formula  symmetry  system  functional  remark  result  experimental value
calcium dichloride  -  (111)-oriented film, about 8 Å thick, with Br for the outermost Cl  r2SCAN  -  valence band maximum below the vacuum level 7.8 eV  -
orthorhombic HfVO₄  Cmmm, #65  neutral vacant vanadium site (Va_V), 24-atom cell  PBEsol  -  average outward displacement of the defect's nearest neighbors 0.194 Å; greatest distance moved by any host atom 0.336 Å  -
Sn2Pt2Se3S5  -  sheet  PBEsol  doubtful  valence band maximum below the vacuum level 5.6 eV  -
Ti3S4  P63/m  (0001) surface, 5.0 Å film  PBEsol  doubtful  work function Φ 4.5 eV  -
alpha-alane (aluminium hydride)  -  (112̄0) facet, 8.8 Å film  PBE  -  electron affinity (EA) 4.3 eV  -
cubic niobium(IV) carbide  F4̄3m, #216  (110) facet, 8.6 Å film  rev-vdW-DF2  doubtful: it includes the strain energy of another functional's geometry  γ_surf 2.2 J m⁻²  NbC (Fm-3m): mean surface energy 2.35 J/m²
MoP  Amm2  neutral Mo interstitial, under +2% of biaxial strain in the (10-10) plane, 32-atom cell, P-rich  PBE  -  ΔE_f 7.9 eV  -
Ni3Ti-type HfPd₃  -  -  MACE-MPA-0 (machine-learned potential)  -  ΔE_f -0.9 eV per atom  formation enthalpy -354 kJ/mol (powder, direct synthesis calorimetry)
monoclinic Cd₂Hg₃Se₂Te₃  Cm, #8  -  PBE+D4  doubtful: it includes the strain energy of another functional's geometry  ΔE_f -0.2 eV per atom  -
orthorhombic InAl₂N₃  Cmc2₁, #36  -  MACE-MPA-0 (machine-learned potential)  -  ΔE_f -0.9 eV per atom  -
zinc-blende AlP  F-43m  Se substituting for P, 1 in 27  PBEsol  doubtful: it includes the strain energy of another functional's geometry  substitution energy E_sub 0.3 eV  -
Li7Pb2  Cmmm  neutral Li-on-Pb antisite (next to 13 Li and 1 Pb), 36-atom cell  PBE  -  DOS within ~0.4 eV of E_F 0.240 states/eV per atom  -
beta-quartz GeO2  P6222  -  MACE-MPA-0 (machine-learned potential)  -  V/N 17 Å³/atom  GeO2 (P42/mnm): volume 9.20 Å³/atom (diffraction)
tetragonal ordered Mg₀.₅Zn₀.₅F₂  I4₁md, #109  -  r2SCAN  -  orientationally averaged electronic relative permittivity ε_r,∞ 2.172; directionally averaged long-wavelength refractive index 1.474; refractive index difference n_e − n_o 0.021  Mg0.5Zn0.5F2 (phase not stated): refractive index 1.41 (single crystal, at 589 nm, along c)
trigonal ordered ZnS₀.₅Se₀.₅  P3m1, #156  (112̄0) facet, 7.7 Å film  LDA  -  electron affinity (EA) 3.8 eV  -
orthorhombic ordered Ge₀.₂₅Si₀.₇₅  Fmm2, #42  (100) facet, 9.7 Å film, hydrogen-capped  PBEsol  -  electron affinity (EA) 3.7 eV  -
trigonal Pt₃Se₄Te₂  P3m1, #156  substitutional I impurity at the Se site (ISe) (site 1 of 4), 1 in 16  optB88-vdW  -  DOS within ~0.4 eV of E_F 0.331 states/eV per atom  -
Ge2BiSb3Te8  Pm  sheet, 1 layer  rSCAN  doubtful: it includes the strain energy of another functional's geometry  ΔE_f -0.1 eV per atom  -
tetragonal TiTaCo₆  P4/mmm, #123  neutral Ta antisite on the Ti site (TaTi), 32-atom cell  MS2  -  DOS within ~0.4 eV of E_F 0.566 states/eV per atom  -
cubic MoCoSi  F4̄3m, #216  (110) facet, 7.8 Å film  r2SCAN  doubtful: the gap is so narrow that the bands may be crossed or inverted  theoretical direct gap E_g,dir 0.344 eV  -
AlCu  -  (112̄0)-oriented film, about 8 Å thick, with In for the outermost Al  PBEsol  -  mean nearest-neighbour distance 2.506 Å; z_max − z_min of the atomic positions 7.812 Å; d_NN between a substituted site and the rest of the film 2.646 Å  -
rhombohedral La₄AlGa₃O₁₂  R3̄, #148  -  PBE+D3(BJ)  doubtful: it includes the strain energy of another functional's geometry  LaGaO₃–LaAlO₃ mixing energy (R3̄c endmembers as reference) 4.246 meV atom⁻¹  -
rhombohedral V₂MnCoSb₂  R3m, #160  (112̄0) facet, 4.1 Å film  PBE  doubtful  theoretical energy band gap 0.0 eV  -
Mg3ZnF8  Immm  -  SevenNet-l3i5 (machine-learned potential)  -  transverse sound velocity v_t of the polycrystalline aggregate 3.616 km/s; Debye characteristic temperature from elastic data 531.1 K  -